WC gives AgAuIn5Pd5 in Cm ((100) in-plane biaxial strain of -0.5%) a density of states within about 0.4 eV of the Fermi level of 0.377 states/eV per atom.
MACE-MPA-0 (machine-learned potential) predicts that O8Ta2TiY in I-4 (remark: without LO-TO splitting) has a top optical phonon of 718 cm⁻¹.
HSE06 hybrid DFT gives ZnSiO3 in Amm2 a calculated smallest direct gap of 4.843 eV.
HSE06 hybrid DFT predicts that Ti8FeCo3In4 in P1 has a volume of 16.6 Å³ per atom.
HSE06 hybrid DFT predicts that TiPd in P4/mmm has a density of states within about 0.2 eV of the Fermi level of 0.727 states/eV per atom and a mean Fermi velocity of 5.977 10⁵ m/s.
r2SCAN meta-GGA predicts that Al3Co3W2 in P4mm has a density of states within about 0.2 eV of the Fermi level of 0.751 states/eV per atom.
r2SCAN meta-GGA gives Co2MoNi in I4/mmm a density of states within about 0.2 eV of the Fermi level of 1.081 states/eV per atom and a mean Fermi velocity of 2.400 10⁵ m/s.
PET-MAD-S 1.6 (machine-learned potential) gives AlAs3Ga5N3 in P3m1 ((0001) in-plane biaxial strain of +2.4%) an energy relative to the unstrained cell of 10.82 meV/atom and a mean in-plane stress, positive in tension of 4.207 GPa.
r2SCAN meta-GGA gives C3NTi2V2 in R-3m an elastic constant C33 of 557.1 GPa, an elastic constant C44 of 222.0 GPa, a Poisson's ratio (Hill average) of 0.212, a longitudinal speed of sound in a polycrystal of 10.30 km/s, a transverse speed of sound in a polycrystal of 6.231 km/s and an elastic Debye temperature of 974.0 K. As measured, C3NTi2V2 (alloy, Fm-3m) has a Poisson's ratio of 0.2 (sound velocity).
GGA-PBEsol predicts that Cd5ZnS4Te2 in P3m1 has a calculated band gap of 0.00 eV.
r2SCAN meta-GGA predicts that ErNiSb in F-43m (on the lattice of ErNiBi) has a calculated band gap of 0.00 eV.
r2SCAN+D3(BJ) predicts that C5FeO5 in C2/c has a longest distance from O to its first shell of neighbours of 1.145 Å.
PET-OMat-S (machine-learned potential) gives Ni7Si in P-6m2 (remark: without LO-TO splitting) a top optical phonon of 315 cm⁻¹.
GGA-PBEsol gives copper aluminium disulphide in P6_3/mmc a hole mass (harmonic mean over directions) of 0.701 m_e. Measurements on CuAlS2 (I-42d) find a hole mass of 1.1 m_e (single crystal, heavy holes, topmost valence band V1, from exciton translation mass 1.0-1.3, exciton reflectivity analysis).
SOGGA11 gives CoSb2W in P6_3/mmc a lowest optical phonon at the zone centre (negative if imaginary) of 78.32 cm⁻¹.
r2SCAN meta-GGA predicts that FeGa2MnPt4 in P4/mmm has a lowest optical phonon at the zone centre (negative if imaginary) of 60.34 cm⁻¹.
N12-SX predicts that BiInS3 in Cmc2_1 has a calculated band gap of 2.43 eV. Experiment gives BiInS3 (Pnma) a band gap of 1.3 eV (film, 500 nm, optical absorption).
GGA-PBEsol predicts that GeTiZr2 in Cmcm has an energy of formation of -0.42 eV per atom.
r2SCAN meta-GGA gives Br3CoCs in P6_3/mmc a density of 4.535 g/cm³, a mean distance to the nearest neighbour of 2.843 Å, a lattice constant a of 7.619 Å, a lattice constant c of 6.286 Å and a mean distance from the Co site to its 6 nearest neighbours of 2.601 Å.
MACE-MPA-0 (machine-learned potential) predicts that C4MoSiTi2 in P3m1 has a volume of 12.4 Å³ per atom.
PBEsol+D3(BJ) gives C10H6Tl2F4N4 in C2/m (at 1 GPa) (remark: doubtful) a hole mass (harmonic mean over directions) of 2.247 m_e.
GGA-PBEsol predicts that Ba2CuNi3P8 in P-4m2 (-2.4% uniaxial strain along [110]) has a density of states within about 0.4 eV of the Fermi level of 0.320 states/eV per atom, an energy relative to the unstrained cell of 3.503 meV/atom and a uniaxial stress, positive in tension of -2.635 GPa.
HSE06+D3 predicts that C4H2N4S4 in C2/c (at 4.5 gigapascals) (remark: doubtful) has a hole mass (harmonic mean over directions) of 2.710 m_e.
GGA-PBEsol gives Ba6O8Sn in Fm-3m a longitudinal speed of sound in a polycrystal of 4.721 km/s, a transverse speed of sound in a polycrystal of 2.544 km/s and an elastic Debye temperature of 309.6 K.
GGA-PBEsol gives Al4PdSc5 in P4/mmm a bulk modulus of 88 GPa.
DFT-LDA gives Pb3STe3Zn in R3m a hole mass (harmonic mean over directions) of 0.368 m_e, an elastic constant C11 of 46.96 GPa, an elastic constant C12 of 22.94 GPa, an elastic constant C13 of 22.57 GPa and an elastic constant C33 of 71.45 GPa.
HSE06 hybrid DFT gives AsK2PSi in Ima2 (-0.8% [001] uniaxial strain) a longest distance from As to its first shell of neighbours of 2.372 Å and a mean transverse strain of 0.163 %.
MACE-MPA-0 (machine-learned potential) predicts that ψ-Au3In2 has an energy of formation of -0.17 eV per atom.
GGA-PBEsol gives Hf4N3 in R-3m ((0001) in-plane biaxial strain of +1.5%) a density of states within about 0.2 eV of the Fermi level of 0.386 states/eV per atom, an energy relative to the unstrained cell of 8.487 meV/atom and a mean in-plane stress, positive in tension of 6.866 GPa.
DFT-LDA predicts that BeAg2GeS4 in I-42m (remark: doubtful: it includes the strain energy of another functional's geometry) has an energy of formation of -0.45 eV per atom.
TASK predicts that HfS2 in P-6m2 has a calculated smallest direct gap of 1.726 eV.
HSE06 hybrid DFT predicts that hcp Fe in P63/mmc has a volume of 9.6 Å³ per atom. As measured, Fe (Im-3m) has a volume of 11.76 Å³/atom (298 K, diffraction).